compound & symmetry & theory & average volume per atom [Å³/atom] & expt. \\
\hline
tetragonal Zn$_{2}$SiO$_{4}$ (zinc silicate) & I$\bar{4}$2d & MACE-MPA-0 (machine-learned potential) & 11.9 & Zn2SiO4 (R-3): volume 12.52 Å³/atom (diffraction) \\